{"formula": "KAl3As2S2", "sg": "No. 119", "xc": "r2SCAN+rVV10", "B_0 [GPa]": 53}
{"formula": "(113)-oriented ordered Cs1.5Na0.5Cd2Te3 surface", "sg": "No. 22", "xc": "r2SCAN+rVV10", "surface energy per unit area [J m⁻²]": 0.31}
{"formula": "RaSi5PN9", "sg": "No. 31", "xc": "r²SCAN", "G [GPa]": 116, "Young's modulus E [GPa]": 292}
{"formula": "Ti5S2", "sg": "No. 139", "xc": "r2SCAN+rVV10", "formation enthalpy [eV atom⁻¹]": -0.91}
{"formula": "Ca6ZnMnZr8O24", "sg": "No. 146", "xc": "r²SCAN", "G [GPa]": 48, "Young's modulus E [GPa]": 129}
{"formula": "LaAl2N3", "sg": "No. 36", "xc": "r2SCANh", "computed minimum direct energy gap [eV]": 2.94, "computed E_g^SOC [eV]": 2.76, "density ρ [g/cm^3]": 4.96, "signed distance to the hull of all other phases (positive above) [meV per atom]": 45}
{"formula": "ThGe3", "sg": "No. 63", "xc": "r²SCAN", "volume per atom [Å^3/atom]": 22.4}
{"formula": "sphene (CaTiSiO5)", "sg": "No. 15", "xc": "r²SCAN", "computed energy gap [eV]": 3.47}
{"formula": "FeCo2Ni2Zn", "sg": "No. 123", "xc": "r²SCAN", "density ρ [g/cm^3]": 8.71, "signed distance to the hull of all other phases (positive above) [meV per atom]": 78, "crystal binding energy relative to isolated atoms [eV atom⁻¹]": 4.24, "D(E_F) [per eV per atom]": 0.65}
{"formula": "CsCu2Sb", "sg": "C2/m", "case": "(001) surface", "xc": "r2SCAN+rVV10", "electron work function [eV]": 2.39}
{"formula": "wurtzite MgS", "sg": "No. 186", "xc": "r²SCAN", "B_0 [GPa]": 60, "observed": "MgS (Fm-3m): bulk modulus = 78.9 GPa (powder, high-pressure equation of state)"}
{"formula": "CoRh2Zn", "sg": "No. 225", "xc": "r²SCAN", "net magnetic moment μ [Bohr magnetons per atom]": 0.97}
{"formula": "β-NbO(PO4)", "sg": "No. 14", "xc": "HSE06", "formation enthalpy [eV atom⁻¹]": -2.61}
{"formula": "Cs2Co3Ga13", "sg": "Pmma", "xc": "r2SCAN+rVV10", "density ρ [g/cm^3]": 6.48, "signed distance to the hull of all other phases (positive above) [meV per atom]": 62, "crystal binding energy relative to isolated atoms [eV atom⁻¹]": 3.27, "D(E_F) [per eV per atom]": 0.26}
{"formula": "Ba13Au14Sb14", "sg": "No. 147", "xc": "r²SCAN", "volume per atom [Å^3/atom]": 31.9}
{"formula": "(010)-oriented Hf2TaO2N3 surface", "sg": "No. 63", "xc": "r²SCAN", "surface energy per unit area [J m⁻²]": 1.34}
{"formula": "NiPt", "sg": "No. 6", "xc": "r²SCAN", "B_0 [GPa]": 223}
{"formula": "vysotskite (PdS)", "case": "(121)-oriented surface, slab: large", "xc": "the study of adsorption in HSE06+D4 (starting from r2SCAN's structures)", "E_ads of CO (HSE06+D4) [eV]": -1.44}
{"formula": "Bi2S", "sg": "No. 164", "xc": "r²SCAN", "volume per atom [Å^3/atom]": 31.4}
{"formula": "Sc2Te3", "sg": "No. 166", "xc": "r2SCANh", "computed energy gap [eV]": 1.33}
{"formula": "K2CaTaAs3", "sg": "No. 62", "xc": "a learned potential, on slabs that it relaxed and DFT didn't", "mean surface energy γ of the equilibrium morphology (slabs relaxed by ML force field, not by DFT) [J m⁻²]": 0.37, "Wulff area fraction of the main facet family from slabs relaxed with a machine-learning potential but not with DFT [%]": 39, "flatness of the equilibrium crystal shape from slabs relaxed with a machine-learning potential rather than DFT": 1.7, "equilibrium morphology elongation (slabs optimised with an ML potential, not with DFT)": 1.74, "sphericity Ψ of the Wulff construction from slabs optimized with a machine-learned interatomic potential and not with DFT": 0.82}
{"formula": "WMn4Ni8Cd8", "sg": "No. 83", "xc": "r²SCAN", "formation enthalpy [eV atom⁻¹]": 0.05}
{"formula": "Sr16Ca7NiTiW7O48", "sg": "No. 1", "xc": "r2SCANh", "computed energy gap [eV]": 1.90}
{"formula": "wurtzite AlSb", "xc": "r2SCAN+rVV10", "B_0 [GPa]": 57, "observed": "AlSb (F-43m): bulk modulus = 58.2 GPa"}